compound  symmetry  case  method  remark  computed energy gap [eV]  observed
tetragonal MgSn3O4  P4mm  -  PBE0@PBE  -  2.32  -
magnesite (MgCO3)  -  +1% biaxial strain parallel to (0001)  GGA-PBE  -  5.00  -
monoclinic HfPt3S8  C2/m  at the lattice parameters of HfPt3Se8  HSE  -  1.53  -
η-AuSn4  Ccce  -0.5% biaxial strain parallel to (001)  GGA-PBEsol  -  0.00  -
HfTiVN3  P-3m1  P-3m1 order with 0% unlike pairs  r2SCAN+rVV10  -  0.00  -
rhombohedral InGaAl3As5  R3m  -0.75% biaxial strain parallel to (0001)  optB88-vdW  -  0.26  -
tetragonal ZrGeO4  I-4m2  +4.5% biaxial strain parallel to (110)  HSEsol  -  4.36  -
trigonal InGaAlP3  P3m1  at the lattice parameters of InGaAlAs3  WC  -  0.55  -
β-BiI  -  +1.2% biaxial strain parallel to (100)  HSE06@PBE  -  1.01  unstrained BiI (C2/m): band gap = 0.09 eV (ARPES)
tetragonal Zn2SSe  P-4m2  +2% biaxial strain parallel to (001)  DFT-LDA  -  1.50  -
cubic Sr2CrReO6  Fm-3m  under biaxial strain of +2.4% in the (110) plane, other dimensions fixed  GGA-PBE  doubtful  0.00  Sr2CrReO6 (Fm-3m): band gap = 0.21 eV (film, optical absorption and electrical transport)
rhombohedral Hf3Si3N8  R3  -  HSE06@PBE  -  4.02  -